DFT results

Pt3 S3 Se1 Te2 [P3m1, trigonal] | r2SCAN+D3(BJ) | electronic density of states near the Fermi level (within about 0.2 eV): 0.237 states/eV per atom
Co2 Sc3 Zn1 [P4/mmm, tetragonal], magnetic moments reversed on every other (110) plane | GGA-PBEsol | electronic density of states near the Fermi level (within about 0.4 eV): 0.617 states/eV per atom | spin polarisation near the Fermi level: 5.27 % | largest local magnetic moment (spin contribution): 0.297 Bohr magnetons | total energy with respect to the ferromagnetically initialised solution: 5.91 meV per Co atom
Bi2 Ge1 Te4 [R3m, rhombohedral], R3m-type order, 30% pairs of dissimilar atoms | PET-MAD-S 1.6 (machine-learned potential) (remark: doubtful: it includes the strain energy of another functional's geometry) | formation enthalpy: -0.20 eV atom⁻¹ [measured: Bi2 Ge1 Te4 (alloy, R-3m): formation enthalpy = -114 kJ/mol (quantitative DTA)]
Nb6InSn [Pm-3] | GGA-PBEsol | electronic density of states near the Fermi level (within about 0.2 eV): 1.478 states/eV per atom